Simulation summary

formula	space group	functional	cell volume per atom [A^3/atom]	observed
monoclinic TiAs₂O₇ (titanium pyroarsenate)	C2/c, monoclinic	r²SCAN	13	volume 12.46 Å³/atom (298 K, diffraction)
Li4SeBr2	R3m	r²SCAN+D4	21	-
trigonal Na₄ZrTi₄O₁₂	P-3, trigonal	r²SCAN	12	-
Ba5O4(O2)	Cm	r²SCAN	20	-
tetragonal BaNiBeP₂	I-4m2, tetragonal	PBEsol	17	-
orthorhombic KBa₃Bi₂H	Imm2, orthorhombic	r²SCAN	38	-
YPt2Ga2	I4/mmm	PBE	19	-
trigonal SrCu₄Se₄	P-3m1, trigonal	r²SCAN	20	-
SrSiHF7	P1	r²SCAN	13	-
LuRuIr2B4	P21/m	PBEsol	11	-
rhombohedral NaTaO₃ (sodium metatantalate)	R3c, rhombohedral	PBEsol	12	NaTaO3 (Pnma): volume 11.74 Å³/atom (diffraction)
monoclinic Na₃NbO₄ (trisodium niobate)	C2/m, monoclinic	r²SCAN	12	volume 12.25 Å³/atom (300 K, diffraction)
Fe3PdN	Pm-3m	r²SCAN	11	-
orthorhombic Li₇Ba₂Zn	Imm2, orthorhombic	PBEsol	27	-
tetragonal LiRhSn₄	I4/mcm, tetragonal	r²SCAN	21	volume 20.55 Å³/atom (diffraction)
cubic LiV₂Os	Fm-3m, cubic	r²SCAN	14	-